Calculated properties

Calculations on LiInGeS4 (I-4) with r²SCAN+rVV10 yield a calculated bandgap of 2.79 eV.

With r²SCAN, from the optical spectrum, we obtain for Na3Pt2B (P4/mbm) a Drude plasma frequency of 3.84 eV.

With hybrid DFT (HSE06), we obtain for LiCoS2 (P-3m1) a calculated min. direct gap of 2.52 eV.

With DFT (r2SCAN), we obtain for LuNiSi2P (Cmmm) a net transport spin polarization along the majority-spin direction of 0.0 %, a smallest principal plasma frequency of 2.85 eV, an intraband plasma frequency maximised over crystal directions of 6.03 eV, a resistivity–mean free path product of 20.5 10⁻¹⁶ Ω m², a resistivity × electron MFP, best axis of 14.1 10⁻¹⁶ Ω m² and a worst-axis ρλ product of 45.7 10⁻¹⁶ Ω m².

With HSE06+D3, we obtain for RbAgTe (Pmma) a calculated bandgap of 1.78 eV.

With r²SCAN+D4, we obtain for La2O(IO3)(IO4) (Pca21) an average volume per atom of 15.5 Å3/atom.

With DFT (r2SCAN), we obtain for Pd2InSb (P-6m2) an average volume per atom of 20.2 Å3/atom.

With DFT (r2SCAN), we obtain for AgZnAsO4 (I-4) a calculated density of 4.86 g/cm³, a decomposition energy (negative if stable) of 12 meV per atom and a cohesive energy per atom of 3.88 eV per atom.

Calculations on Hg3AsSe4I (P63mc) with HSE06+D3 yield a calculated bandgap of 2.01 eV. Measurements on it find a band gap of 2.13 eV (optical absorption).

Calculations on Ca3Hg4Po (R-3m) with DFT (r2SCAN) yield an average volume per atom of 28.2 Å3/atom.

Calculations on InNbO3 (R-3) with DFT (r2SCAN) yield an electron band mass of 2.01 m_0.

With r²SCAN+rVV10 with independent particles and HSE06's gap, at long wavelengths, we obtain for Cs3OBr (P63/mmc) a Δn(ω→0) in the IPA of 0.016 and an independent-particle refractive index in the long-wavelength limit of 1.80.